Calculated properties

As6 Ca5 Sn2 [Pbam, no. 55] was studied in HSE06, where its calculated least direct gap equals 0.89 eV and its calculated band gap with spin-orbit coupling equals 0.79 eV.

wurtzite gallium phosphide was studied in HSE06, where its calculated least direct gap equals 2.20 eV. Experiment gives GaP (wurtzite, P63mc) a band gap of 2.13 eV (nanostructure, 4 K).

CCPS [C2, no. 5] was studied in HSE06, where its calculated least direct gap equals 1.91 eV.

O9 Pb3 Ti1 Zr2 [P3m1, no. 156] was studied in HSE06, where its calculated least direct gap equals 4.01 eV.